Formula	Symmetry	Case	Theory	Remark	Result	measured
ordered SnSSe0.5Te0.5	P2_1/m, no. 11	-	AM05	doubtful: it includes the strain energy of another functional's geometry	formation enthalpy -0.33 eV per atom	-
InCuAg2S4	Fmm2, no. 42	-	DFT-PBEsol	-	density of states N(E) averaged over approximately EF ± 0.4 eV 0.596 states/eV per atom; relative energy vs. I-4 ordering -1.080 meV atom⁻¹	-
Sc3HfAg4	I4/mmm	I4/mmm order with 42% unlike pairs	PET-OMat-S (machine-learned potential)	-	relative energy vs. P4/mmm ordering 4.816 meV atom⁻¹	-
La2Sc4As2S	Cm	-2.4% biaxial strain in the (001) plane	rMS-RPBEl	-	density of states N(E) averaged over approximately EF ± 0.2 eV 0.863 states/eV per atom	-
Cu2NiLa	R3m, no. 160	-	DFT-HSE06	doubtful: it includes the strain energy of another functional's geometry	formation enthalpy -0.18 eV per atom	-
Al6FeGe2	P-62m, no. 189	-	DFT (LDA)	doubtful: it includes the strain energy of another functional's geometry	formation enthalpy -0.17 eV per atom	-
NiPtF2	R-3m, no. 166	-	rev-vdW-DF2	-	density of states N(E) averaged over approximately EF ± 0.2 eV 0.632 states/eV per atom; mean Fermi velocity ⟨vF⟩ 2.966 10⁵ m/s; spin polarization around the Fermi energy 3.63 %; maximum site-projected spin moment 1.595 μ_B	-
Pb2InLa6	P-62m, no. 189	-	vdW-DF3-opt1	doubtful: it includes the strain energy of another functional's geometry	formation enthalpy -0.45 eV per atom	-
body-centered cubic Al	-	at 10 GPa	DFT-PBEsol	-	density of states N(E) averaged over approximately EF ± 0.2 eV 0.389 states/eV per atom; mean Fermi velocity ⟨vF⟩ 15.98 10⁵ m/s	-
GaScO3	Pmn2_1, no. 31	-	DFT-HSE06	-	theoretical VBM–CBM gap 4.78 eV	-
Ba3V2O8	R-3m	+2% biaxial strain in the (0001) plane, other dimensions held	DFT-PBEsol	doubtful: two programs disagree under PBEsol	ΔE vs. the undeformed cell 5.376 meV atom⁻¹	-
bcc Ta	-	-	WC	-	density of states N(E) averaged over approximately EF ± 0.2 eV 1.335 states/eV per atom; mean Fermi velocity ⟨vF⟩ 6.066 10⁵ m/s	-
GaRhU	P-62m, no. 189	-	N12	-	total magnetic moment per atom 0.64 μ_B/atom	saturation moment per atom = 0.3667 μB (hexagonal ZrNiAl-type, single crystal, 2 K, SQUID magnetometry)
PuNTe	P4/nmm	+2% biaxial strain in the (001) plane	DFT-r2SCAN	-	density of states N(E) averaged over approximately EF ± 0.2 eV 0.569 states/eV per atom; spin polarization around the Fermi energy 34.96 %; maximum site-projected spin moment 4.052 μ_B	-
tetragonal YC2	-	-1% uniaxial strain along [110]	PBEsol+SOC	-	average volume per atom 13.4 Å³ per atom	unstrained YC2 (I4/mmm): volume = 13.95 Å³/atom (diffraction)
RuPbO3	P2_1/m, no. 11	at 4 GPa	HSE06+D3	-	lattice parameter a 6.420 Å; unit-cell parameter b 3.132 Å; lattice parameter c 6.495 Å; volumetric mass density 9.415 g/cm^3; average nearest-neighbor distance 2.023 Å; d_min(Pb–first shell) 2.311 Å	-
ordered Cd0.2Hg0.6Mg0.2Se	Imm2, no. 44	at 4.5 GPa	r²SCAN+D4	-	average volume per atom 26.5 Å³ per atom	-
ZnAuNi3	C2/c, no. 15	-	DFT (LDA)	-	density of states N(E) averaged over approximately EF ± 0.2 eV 1.243 states/eV per atom	-
CCl2F3I	Cmce	+2.4% uniaxial strain along [001]	r²SCAN+D3(BJ)-ATM	-	hole effective mass (harmonic mean over directions) 1.403 m0; ΔE vs. the undeformed cell 0.352 meV atom⁻¹; uniaxial stress (+ tensile, − compressive) 0.233 GPa	-
MoMgO4	I4_1/a, no. 88	-	PET-MAD-S 1.6 (machine-learned potential)	-	elastic stiffness constant C11 198.7 GPa; elastic stiffness constant C12 118.3 GPa; elastic stiffness constant C13 73.41 GPa; elastic stiffness constant C33 112.3 GPa; elastic stiffness constant C44 16.26 GPa	-
NiPdFe	I4mm, no. 107	-	DFT-r2SCAN	-	formation enthalpy -0.07 eV per atom	-
Y2Au5P2	P4/mmm	-	r²SCAN+rVV10	-	average volume per atom 19.0 Å³ per atom	-
LaPS	Pnma	-1.5% uniaxial strain along [100]	DFT-HSE06	-	lattice parameter a 5.613 Å; unit-cell parameter b 5.595 Å; lattice parameter c 17.36 Å; volumetric mass density 4.920 g/cm^3; average nearest-neighbor distance 2.651 Å; d_min(S–first shell) 2.847 Å	-
Sn2HfSiO8	Pmm2, no. 25	-	SevenNet-0 (machine-learned potential)	-	average volume per atom 11.5 Å³ per atom	-
TlRbF2	Amm2, no. 38	-	DFT-HSE06	-	average volume per atom 24.6 Å³ per atom	-
TaLiO2	P3m1, no. 156	P3m1 order with 38% unlike pairs	MACE-MPA-0 (machine-learned potential)	-	average volume per atom 10.1 Å³ per atom	-
AlGa2N2P	P3m1, no. 156	at 5 GPa	DFT-r2SCAN	-	ΔV/V -3.261 %	-
NiAs-type AlP	P6_3/mmc, no. 194	-2.25% biaxial strain in the (11-20) plane	DFT-r2SCAN	-	density of states N(E) averaged over approximately EF ± 0.2 eV 0.097 states/eV per atom; ΔE vs. the undeformed cell 12.19 meV atom⁻¹; mean in-plane normal stress in the tension-positive convention -5.484 GPa	-
SnCu3	I4/mmm, no. 139	-	DFT-r2SCAN	-	formation enthalpy 0.07 eV per atom	SnCu3 (phase not stated): formation enthalpy = -8 kcal/mol
ordered GaP0.875Sb0.125	I-42m, no. 121	+0.8% biaxial strain in the (001) plane	DFT-HSE06	-	lattice parameter a 5.585 Å; lattice parameter c 22.00 Å; volumetric mass density 4.338 g/cm^3; average nearest-neighbor distance 2.390 Å; d_min(Sb–first shell) 2.570 Å; d_max from Sb to its first coordination shell 2.570 Å	-
AsCl5	P21/c	on the lattice of SbCl5	GW (G0W0 from PBE)	-	theoretical lowest direct bandgap 3.537 eV	-
Ga2InAgLa	Imm2, no. 44	on the lattice of LaCuInGa2	DFT-r2SCAN	-	average nearest-neighbor distance 2.668 Å; ⟨d⟩ from the Ag site to its 5 NNs 2.580 Å	-